Simulation summary

crystal; space group; case; functional; remark; result; measured
BaTi₂O₅; C2, No. 5; -; r²SCAN; -; ε∞ (r2SCAN) 4.89; -
BaSrZnWO₆; F4̄3m, No. 216; -; r²SCAN; -; average volume per atom 13.0 Å^3/atom; -
ScInTe₃; R3m, No. 160; -; a learned potential, harmonic, on a structure that the potential relaxed and DFT didn't; -; "lowest zone-center optical phonon frequency (MLIP, imaginary shown as negative) 29 cm⁻¹; ML-potential frequency of the top Gamma-point phonon excluding the LO shift 249 cm⁻¹; lowest vibrational wavenumber among modes that double the unit cell (machine-learned force field, negative when imaginary) 21 cm⁻¹; frequency of the most unstable phonon mode with a machine-learned interatomic potential (negative, or 0 if all modes are stable) 0 cm⁻¹; maximum phonon frequency (machine-learning potential) 256 cm⁻¹; average phonon frequency from a machine-learning interatomic potential 123 cm⁻¹"; -
Bi₆IrO₁₂; R3̄, No. 148; -; GGA-PBEsol; -; "largest local moment 0.73 Bohr magnetons; saturation magnetization 0.00 T; energy advantage of parallel spin alignment over the best alternative arrangement -69 meV per magnetic atom"; -
Zn2GeTe4; I-4; -; r2SCAN+rVV10; -; total magnetic moment per atom 0.00 μB per atom; -
La₅Sn₃; P6₃/mcm, No. 193; -; r2SCAN+rVV10; -; average volume per atom 34.2 Å^3/atom; -
calcite-type FeBO3; R-3c; -; HSE06, of the electrons alone, at long wavelengths; -; "index of refraction (n) 2.102; n_max − n_min 0.065"; refractive index = 2.1 (calcite type, single crystal, at 525 nm)
MgZn₄S₅; I4̄, No. 82; temperature: 600, bands: hse06, carriers: electrons, doping: 19; r2SCAN's bands fitted to HSE06's (with spin-orbit coupling); -; HSE06 band gap of the underlying bands, including spin–orbit coupling 3.61 eV; -
Ag₂In₂GeS₆; Cc, No. 9; -; HSE; -; calculated minimum direct energy gap 2.07 eV; optical gap = 2.0 eV (single crystal, 200 K)
BaLaCuSe₃; Pnma, No. 62; -; r²SCAN; -; "r2SCAN phonon thermal conductivity in the a direction at room temperature from Boltzmann transport theory 1.04 W/(m·K); r2SCAN lattice thermal conductivity κL in the b direction at room temperature from the phonon Boltzmann equation 1.78 W/(m·K); r2SCAN BTE lattice thermal conductivity along c at room temperature 0.86 W/(m·K); Λ at κ_cum/κL = 0.5 (r2SCAN phonon BTE, 300 K) 17.5 nm; directionally averaged lattice thermal conductivity κl at room temperature for a monoisotopic composition (Peierls–Boltzmann equation, r2SCAN) 1.23 W/(m·K); 4-phonon to total scattering rate ratio for heat-carrying modes (phonon BTE, r2SCAN, 300 K) 8.8 %"; -
MgCdO₂; R3̄m, No. 166; -; derived from AMSET without the carriers' screening of phonons (r2SCAN's bands fitted to HSE06's, with spin-orbit coupling), and from the phonons' Boltzmann equation (r2SCAN); -; n-type zT_max at 900 K with κ_lat extrapolated from 300 K 0.076; -
Pb₇GeO₁₆; Immm, No. 71; -; r²SCAN; -; calculated energy gap 0.00 eV; -
Ba₂La₂Se₅; Cmce, No. 64; -; r2SCAN+rVV10, harmonic; -; "minimum r2SCAN phonon frequency at cell-doubling zone-boundary points (negative if imaginary) 26 cm⁻¹; highest zone-centre mode frequency from r²SCAN, neglecting LO–TO splitting 188 cm⁻¹; r2SCAN frequency of the lowest optical mode at Γ (negative values denote imaginary frequencies) 46 cm⁻¹; average phonon frequency (r2SCAN) 111 cm⁻¹; zero-point energy EZP from r2SCAN phonons 20.7 meV atom⁻¹; ω_upper/ω_lower of the lowest phonon gap (r2SCAN+vdW, 1 for no gap) 1"; -
Sr₂ZnGe₂O₇; P4̄2₁m, No. 113; -; HSE; -; calculated minimum direct energy gap 5.01 eV; band gap = 4.31 eV (powder, 295 K, diffuse reflectance)
BaGe2; Pnma; temperature: 600, bands: hse06, carriers: holes, doping: 19; r2SCAN's bands fitted to HSE06's (with spin-orbit coupling); -; HSE06 band gap of the underlying bands, including spin–orbit coupling 0.93 eV; -
Ca3MgSi2O8; Pmc21; -; r2SCAN+U; -; "G 54 GPa; Young's modulus of elasticity 137 GPa"; -
Ca₃Ir₂O₉; R3̄c, No. 167; -; r²SCAN; -; "density 6.45 g/cm^3; decomposition energy (negative if stable) 150 meV atom⁻¹; atomization energy per atom 5.04 eV per atom"; -
Lu3Se2S2; C2/m; (201) surface; r2SCAN+rVV10; -; surface formation energy 0.72 J/m^2; -
Pd₅B₂; C2/c, No. 15; -; linear response in r2SCAN; -; λep 0.309; -
CdInAsS; R3m; -; HSE06+D3; -; average volume per atom 26.0 Å^3/atom; -
Er₂CTe; R3̄m, No. 166; temperature: 300; r2SCAN+rVV10; "without scattering by electrons; metallic, and in good metals electrons carry most of the heat; the lattice part leaves out scattering by electrons, so may be too high"; "phonon thermal conductivity κph in the direction where it is highest, from the Boltzmann equation with r2SCAN at room temperature 8.38 W/(m·K); directionally averaged lattice thermal conductivity κl at room temperature for a monoisotopic composition (Peierls–Boltzmann equation, r2SCAN) 8.54 W/(m·K); r2SCAN phonon thermal conductivity in the a direction at room temperature from Boltzmann transport theory 8.00 W/(m·K); r2SCAN lattice thermal conductivity κL in the b direction at room temperature from the phonon Boltzmann equation 8.00 W/(m·K); r2SCAN BTE lattice thermal conductivity along c at room temperature 8.38 W/(m·K)"; -
Ca₅VO₆; C2/m, No. 12; -; Boltzmann equation in the hybrid HSE06; -; mean fractional phonon linewidth ⟨Γ/ω⟩ at room temperature from HSE06 1.4 %; -
GeVO(PO₄); P1̄, No. 2; -; r2SCAN+U; -; "G 46 GPa; Young's modulus of elasticity 101 GPa"; -
Sr₈Sb₄OF₂; I4/mmm, No. 139; wavelength: 193; HSE06 with independent particles; -; "absorption coefficient α at λ = 193 nm from the HSE06 band structure 97.06 per μm; HSE06 high-frequency dielectric constant in the independent-particle approximation 7.24"; -